Within LDA, NbN (niobium nitride) (Fm-3m) is found to have an electronic density of states near the Fermi level (within about 0.2 eV) of 0.495 states/eV per atom, a mean Fermi speed of 8.235 10⁵ m/s and an energy difference ΔE with respect to the I41md phase of 166.3 meV per atom.
Within r2SCAN, CaLaTi2O6 (Fm-3m) (at 3 GPa) is found to have an electronic density of states near the Fermi level (within about 0.2 eV) of 0.250 states/eV per atom.
SnSb (P6/mmm) (at 1.5 GPa) was studied in r2SCAN+SOC, where its electronic density of states near the Fermi level (within about 0.2 eV) equals 0.481 states/eV per atom and its mean Fermi speed equals 13.95 10⁵ m/s.
Within PBE, NbCr2Si6 (C222) (biaxial ε∥ = +2%, (001) plane) is found to have an electronic density of states near the Fermi level (within about 0.2 eV) of 0.430 states/eV per atom, an energy relative to the unstrained structure of 11.43 meV per atom and a mean in-plane stress σ∥ (positive = tensile) of 6.952 GPa.
As measured, SrRuO3 (Pnma) has an ordered moment of 1.4 μB (for Ru, neutron powder diffraction). tetragonal SRO (I4/mcm) was studied in PBEsol, where its electronic density of states near the Fermi level (within about 0.2 eV) equals 0.512 states/eV per atom, its spin polarization P close to the Fermi level equals -23.15 % and its highest spin moment of any atom equals 1.208 Bohr magnetons.
TaWTe4 (P-6m2) (under +2.25% shear between [1-100] and [0001]) was studied in r2SCAN+rVV10, where its electronic density of states near the Fermi level (within about 0.2 eV) equals 0.480 states/eV per atom.
Within rSCAN, Hf2CN (R-3m) is found to have an electronic density of states near the Fermi level (within about 0.2 eV) of 0.214 states/eV per atom and a mean Fermi speed of 9.304 10⁵ m/s.
Within rSCAN, Ti2Fe4SnC (P4/mmm) (remark: doubtful) is found to have an electronic density of states near the Fermi level (within about 0.2 eV) of 0.151 states/eV per atom.
Within PBE, ordered Nb0.5Ta0.5W (P2/m) (biaxial ε∥ = -0.8%, (001) plane) is found to have an electronic density of states near the Fermi level (within about 0.2 eV) of 0.722 states/eV per atom, a mean Fermi speed of 5.561 10⁵ m/s and a mean in-plane stress σ∥ (positive = tensile) of -2.318 GPa.
Within LDA, MnFePdNi5 (P4/mmm) (-2.25% biaxial strain in (001), no Poisson relaxation) is found to have an electronic density of states near the Fermi level (within about 0.2 eV) of 0.888 states/eV per atom, a spin polarization P close to the Fermi level of -17.07 % and a highest spin moment of any atom of 2.843 Bohr magnetons.
Within r2SCAN, TaNbCN (Pm) (-3% [100] uniaxial strain) is found to have an electronic density of states near the Fermi level (within about 0.2 eV) of 0.564 states/eV per atom, an energy relative to the unstrained structure of 5.495 meV per atom and a uniaxial tensile stress (negative in compression) of -4.078 GPa.
cubic perovskite CaNbO3 (Pm-3m) was studied in r2SCAN (remark: doubtful), where its electronic density of states near the Fermi level (within about 0.2 eV) equals 0.236 states/eV per atom.
Within WC, RuPt (P4/mmm) (biaxial ε∥ = +0.8%, (001) plane) is found to have an electronic density of states near the Fermi level (within about 0.2 eV) of 1.398 states/eV per atom, a mean Fermi speed of 4.655 10⁵ m/s, an energy relative to the unstrained structure of 2.580 meV per atom and a mean in-plane stress σ∥ (positive = tensile) of 3.262 GPa.
Within PBEsol, ordered Ta0.5Nb0.5 (P4/nmm) (-3% biaxial strain in (001), no Poisson relaxation) is found to have an electronic density of states near the Fermi level (within about 0.2 eV) of 1.356 states/eV per atom.
Re2S3Te (P3m1) was studied in PBEsol, where its electronic density of states near the Fermi level (within about 0.2 eV) equals 0.748 states/eV per atom, its spin polarization P close to the Fermi level equals 12.85 % and its highest spin moment of any atom equals 0.309 Bohr magnetons.
Nd2VCrO6 (P4/mmm) (under 8 GPa pressure) was studied in PBE, where its electronic density of states near the Fermi level (within about 0.2 eV) equals 1.450 states/eV per atom, its spin polarization P close to the Fermi level equals 86.65 % and its highest spin moment of any atom equals 3.156 Bohr magnetons.